First-principles data

When MgHgO$_{2}$ (space group R$\bar{3}$m) (at 300 K) is calculated with r²SCAN, the ω at 50% κ$_{ph}$ accumulation is 87 cm⁻¹ and the ω at 90% κ$_{ph}$ accumulation is 243 cm⁻¹.
When ScAlCO (space group R$\bar{3}$m) is calculated with r²SCAN, the atomic volume is 11.6 Å3/atom. Experimentally, it has a volume of 11.55 Å³/atom (293 K, diffraction).
We ran r²SCAN on full-Heusler Co$_{2}$MnSi and found that its average Co vibrational frequency ω$_{av}$ is 236 cm⁻¹, its average Mn vibrational frequency ω$_{av}$ is 260 cm⁻¹ and its average Si vibrational frequency ω$_{av}$ is 313 cm⁻¹.
When CdZnSe$_{2}$ (space group I$\bar{4}$2d) is calculated with r2SCAN+rVV10 and r2SCAN, the ν of the strongest IR band is 198 cm⁻¹, the highest infrared intensity among the vibrational modes is 189 km/mol, the summed IR intensity ΣI_IR is 665 km/mol and the maximum polar LO phonon wavenumber is 240 cm⁻¹.
When KLa2NbO6 (space group C2/m) is calculated with r²SCAN, the maximum polar LO phonon wavenumber is 839 cm⁻¹.
When BIT (Bi$_{4}$Ti$_{3}$O$_{12}$) (space group Cc) is calculated with r²SCAN, the high-frequency dielectric constant ε$_{∞}$ is 6.25, the ε$_{ion}$ is 89.2, the n is 2.50, the linear birefringence is 0.094, the sub-gap reflectivity R is 0.184 and the electronic polarisability is 37.1 Å³ per formula unit. As measured, Bi4Ti3O12 (phase not stated) has a refractive index of 2.6725 (at 589 nm).
When cubic perovskite rubidium calcium trifluoride is calculated with r²SCAN, the dimensionless Fröhlich coupling strength for electrons is 6.25, the Fröhlich coupling constant α for holes is 20.2 and the average longitudinal optical (LO) phonon energy is 32 meV.
When Ca2CdAs2 (space group Cmc21) is calculated with r2SCAN+rVV10, the mean onsite force constant of the calcium atoms is 71 N/m, the mean onsite force constant of the cadmium atoms is 93 N/m and the mean onsite force constant of the arsenic atoms is 102 N/m.